[DFT-PBE] NiO, two-dimensional crystal, both in-plane lattice constants changed by +2% (remark: without LO-TO splitting): highest-frequency Γ mode without LO–TO splitting = 373 cm-1
[PET-OMAD-S (machine-learned potential)] VWCO (space group R3m, No. 160) (remark: without LO-TO splitting): highest-frequency Γ mode without LO–TO splitting = 768 cm-1
[SevenNet-l3i5 (machine-learned potential)] MgHgZnTe3 (space group P3m1, No. 156) (remark: without LO-TO splitting): highest-frequency Γ mode without LO–TO splitting = 173 cm-1
[DFT-PBEsol] zinc-blende Si0.5Ge0.5 (remark: without LO-TO splitting): highest-frequency Γ mode without LO–TO splitting = 406 cm-1; vs experiment: Si0.5Ge0.5 (diamond-type random alloy, Fd-3m): highest zone-centre phonon 490 cm⁻¹ (film, 300 K, Raman scattering)
[PET-MAD-S 1.6 (machine-learned potential)] K2CaZnF6 (space group P4/mmm, No. 123) (remark: without LO-TO splitting): highest-frequency Γ mode without LO–TO splitting = 526 cm-1
[PET-MAD-S 1.6 (machine-learned potential)] Ta2CuAl5 (space group P4/mmm) (remark: without LO-TO splitting): highest-frequency Γ mode without LO–TO splitting = 365 cm-1
[PET-MAD-S 1.6 (machine-learned potential)] Au4NF (space group P-43m, No. 215), P = 10 GPa (remark: without LO-TO splitting): highest-frequency Γ mode without LO–TO splitting = 735 cm-1
[non-SCC DFTB (tight binding)] alpha-quartz SiO2, -0.5% biaxial strain parallel to (0001) (remark: without LO-TO splitting): highest-frequency Γ mode without LO–TO splitting = 1176 cm-1; vs experiment: unstrained SiO2 (P3221): highest zone-centre phonon 1157 cm⁻¹ (1.5 K, infrared reflectivity fit)
[DFT-PBEsol] ordered Mg0.5Zn0.5Al2Se4 (space group F-43m, No. 216) (remark: without LO-TO splitting): highest-frequency Γ mode without LO–TO splitting = 376 cm-1
[DFT-PBE] hexagonal GaP, -1.2% axial strain in the [11-20] direction (remark: without LO-TO splitting): highest-frequency Γ mode without LO–TO splitting = 356 cm-1; vs experiment: unstrained GaP (F-43m): highest zone-centre phonon 364.2 cm⁻¹ (far-infrared ellipsometry)
[PET-OMAD-S (machine-learned potential)] LiSbS2 (space group R-3m, No. 166) (remark: without LO-TO splitting): highest-frequency Γ mode without LO–TO splitting = 287 cm-1
[DFT-PBEsol] ordered AlAs0.5Sb0.5 (space group P3m1, No. 156), +1% biaxial strain parallel to (0001) (remark: without LO-TO splitting): highest-frequency Γ mode without LO–TO splitting = 350 cm-1
[PET-OMat-S (machine-learned potential)] Sr2CaMoO6 (space group Fm-3m, No. 225), P = 3 GPa (remark: without LO-TO splitting): highest-frequency Γ mode without LO–TO splitting = 827 cm-1
[DFT-PBE] Mg3CdZn2Te6 (space group P3m1) (remark: without LO-TO splitting): highest-frequency Γ mode without LO–TO splitting = 274 cm-1
[PBE+D3(BJ)] ordered In0.5Ga0.5As (space group P3m1, No. 156) (remark: without LO-TO splitting): highest-frequency Γ mode without LO–TO splitting = 243 cm-1
[PET-MAD-S 1.6 (machine-learned potential)] LaB6 (space group Pm-3m, No. 221) (remark: without LO-TO splitting): highest-frequency Γ mode without LO–TO splitting = 1032 cm-1; vs experiment: highest zone-centre phonon 1242 cm⁻¹ (A1g mode, Raman)
[PET-OMat-S (machine-learned potential)] cubic perovskite BaTiO3, -2% biaxial strain parallel to (001) (remark: without LO-TO splitting): highest-frequency Γ mode without LO–TO splitting = 476 cm-1; vs experiment: unstrained BaTiO3 (P4mm): highest zone-centre phonon 515 cm⁻¹ (single crystal, Raman)
[PET-MAD-S 1.6 (machine-learned potential)] Ge2Pb9C (space group P3m1, No. 156) (remark: without LO-TO splitting): highest-frequency Γ mode without LO–TO splitting = 445 cm-1
[DFT-r2SCAN] TiS (space group P63/mmc), +2.25% biaxial strain in the (0001) plane, other dimensions held (remark: without LO-TO splitting): highest-frequency Γ mode without LO–TO splitting = 326 cm-1
[PET-OMat-S (machine-learned potential)] Ru4Co (space group P-3m1, No. 164) (remark: without LO-TO splitting): highest-frequency Γ mode without LO–TO splitting = 262 cm-1
[GFN1-xTB (tight binding)] NbMoSSe3 (space group P3m1, No. 156) (remark: without LO-TO splitting): highest-frequency Γ mode without LO–TO splitting = 350 cm-1
[AM05] lonsdaleite Ge, applied [11-20]–[0001] shear of +2.4% (remark: without LO-TO splitting): highest-frequency Γ mode without LO–TO splitting = 299 cm-1; vs experiment: unstrained Ge (4-layer polytype, P63/mmc): highest zone-centre phonon 299 cm⁻¹ (powder, Raman)
[DFT-PBE] CaMgSi (space group Pnma), +2.4% uniaxial strain along [001], other dimensions held (remark: without LO-TO splitting): highest-frequency Γ mode without LO–TO splitting = 278 cm-1
[DFT-PBEsol] Al3PAs2 (space group P3m1) (remark: without LO-TO splitting): highest-frequency Γ mode without LO–TO splitting = 426 cm-1
[WC] Cs2SnI6 (space group Fm-3m), -1% biaxial strain in the (001) plane (remark: without LO-TO splitting): highest-frequency Γ mode without LO–TO splitting = 164 cm-1
[DFT (LDA)] dhcp Al (space group P6_3/mmc, No. 194), P = 1.5 GPa (remark: without LO-TO splitting): highest-frequency Γ mode without LO–TO splitting = 329 cm-1
[PET-OMat-S (machine-learned potential)] ordered Hf0.25Zr0.75 (space group Pmmm, No. 47) (remark: without LO-TO splitting): highest-frequency Γ mode without LO–TO splitting = 168 cm-1
[DFT-r2SCAN] ordered Mg0.5Zn0.5O (space group Cmmm, No. 65), (001) in-plane biaxial strain of +1.6%, no out-of-plane cell relaxation (remark: without LO-TO splitting): highest-frequency Γ mode without LO–TO splitting = 587 cm-1
[MACE-MPA-0 (machine-learned potential)] ordered Ta0.2Nb0.8N (space group C2/m, No. 12) (remark: without LO-TO splitting): highest-frequency Γ mode without LO–TO splitting = 557 cm-1
[DFT-PBEsol] Sb2Te3, two-dimensional crystal (remark: without LO-TO splitting): highest-frequency Γ mode without LO–TO splitting = 178 cm-1
[DFT-PBEsol] ordered Cs0.5Rb0.5I (space group P-3m1, No. 164), lattice fixed to that of CsRbBr2 (remark: without LO-TO splitting): highest-frequency Γ mode without LO–TO splitting = 111 cm-1
[PET-MAD-S 1.6 (machine-learned potential)] In6SbAs2P3 (space group P31m, No. 157), -2% biaxial strain parallel to (0001) (remark: without LO-TO splitting): highest-frequency Γ mode without LO–TO splitting = 321 cm-1